DFT results

TaZr3CN3 (space group Pmm2) / DFT-r2SCAN / cell volume per atom: 12 Å^3/atom
YAgSi (space group P-62m) / DFT-PBEsol / cell volume per atom: 19 Å^3/atom
Cu2InGaTe4 (space group I-42m), +0.5% biaxial strain parallel to (001) / DFT (LDA) / cell volume per atom: 28 Å^3/atom
rock-salt PbTe, uniaxial strain ∥ [111]: +3.6% / DFT-PBEsol / cell volume per atom: 34 Å^3/atom [experimental value: unstrained PbTe (Fm-3m): volume = 33.36 Å³/atom (120 K, diffraction)]